[r2SCAN] K2Cd2STeSe in Cm, monoclinic, -0.75% biaxial strain parallel to (001): volume = 31.5 A^3/atom
[MACE-MPA-0 (machine-learned potential)] Ti5C6 in Cmmm, orthorhombic: volume = 9.9 A^3/atom
[PBEsol] FeCo2Rh in Pnma: volume = 11.5 A^3/atom
[TM] In2Se in Fmm2, orthorhombic, under an applied pressure of 6 GPa: volume = 21.6 A^3/atom
[r2SCAN] Ti2Ag5 in I4/mmm, +1.5% uniaxial strain along [100]: volume = 17.3 A^3/atom
[rev-vdW-DF2] HfTi4S10 in P-3m1, -3% biaxial strain in the (0001) plane: volume = 18.6 A^3/atom
[PET-OMAD-S (machine-learned potential)] Zn6LaSc in P4/mmm, tetragonal: volume = 17.5 A^3/atom
[BEEF-vdW] Y5Si2O12 in C2/m: volume = 12.5 A^3/atom
[vdW-DF-cx] CaSnBi2O8 in Cmmm, orthorhombic: volume = 14.3 A^3/atom
[PBEsol] AlY in Pm-3m, cubic: volume = 22.6 A^3/atom
[rev-vdW-DF2] Li2TeCl6 in P-31m, +3% uniaxial strain along [1-100]: volume = 23.8 A^3/atom
[HSE06] MgVF6 in C2/m, monoclinic, C2/m ordering, 56% unlike pairs: volume = 14.1 A^3/atom
[MACE-MPA-0 (machine-learned potential)] CuZnAlSe3 in Cm, monoclinic: volume = 22.9 A^3/atom
[SCAN+rVV10] NaTiS2 in P-3m1: volume = 17.8 A^3/atom [observed: NaTiS2 (R-3m): volume = 17.87 Å³/atom (diffraction)]
[r2SCAN] scheelite-type ZrSiO4, -0.75% biaxial strain parallel to (110): volume = 9.8 A^3/atom [observed: unstrained ZrSiO4 (I41/a): volume = 9.81 Å³/atom (diffraction)]
[PET-OMat-S (machine-learned potential)] lacunar spinel Ti4GaS8: volume = 19.4 A^3/atom